MoReSi2 (space group P4mm), (110) surface by r2SCAN => E_surf 2.34 J/m²
ErSi (space group Pnma) by r2SCAN => mean atomic volume 20.8 Å3/atom [lab value: ErSi (Cmcm): volume 20.49 Å³/atom (diffraction)]
Ca₅MgZn₈O₂N₈ (space group P6₃mc), gap: own, wavelength: 193, period: 100, width: 30, height: 150 by r2SCAN, with independent particles => optical constant n of the film at a wavelength of 193 nm 2.07, film k at 193 nm 1.21
RbCu2VTe4 (space group Ama2) by r2SCAN => computed energy gap 0.68 eV
Cs2BeGeTe4 (space group C2/c), (10-1) surface by r2SCAN+rVV10 => E_surf 0.26 J/m²
YWN₃ (space group Pbcn), temperature: 300 by Boltzmann equation in PET-MAD, on a structure that the potential relaxed and DFT didn't => MLIP-BTE ⟨κ_lat⟩ at 300 K 4.88 W/m-K, κph at 300 K along the most thermally conductive direction, from the BTE using a machine learning potential (MLP) 7.59 W/m-K, LTC in the most thermally resistive direction at 300 K from the phonon Boltzmann equation with MLIP force constants 3.30 W/m-K, ratio of maximum to minimum directional lattice thermal conductivity at 300 K from the Boltzmann transport equation with a machine learning interatomic potential 2.30, average lattice thermal conductivity without isotope scattering at 300 K from the Boltzmann transport equation with a machine-learned interatomic potential 4.89 W/m-K, mean relative phonon linewidth at 300 K (BTE, machine-learning potential) 1.67 %
GaAlN₂ (space group Pmn2₁) by DD-r2SCANH with spin-orbit coupling => computed energy gap 4.80 eV
InTaO₄ (100) (space group I4₁md) by r2SCAN => E_surf 0.88 J/m²
Nd₂Cu₃Zn₃Ge₃ (space group P6̄2m) by r2SCAN => formation enthalpy -0.43 eV atom⁻¹
PdO2 (space group Pnnm), gap: G0W0, wavelength: 248, thickness: 500 by an independent-particle absorption spectrum (r2SCAN+rVV10, shifted to G0W0's gap) => computed absorption onset offset E_onset − Eg 0.39 eV, refractive index n (λ = 248 nm) 2.34, Δn at 248 nm 0.549
MnCo3 (space group P4/mmm) by phonons alone in PBEsol, with the spins held in order, at 300 K => ρph(300 K) 15.07 micro-ohm cm, mean free path of conduction electrons at 300 K limited by lattice vibrations alone 14.7 nm
O₂F₂ (space group C2) by PBE0 => computed energy gap 7.33 eV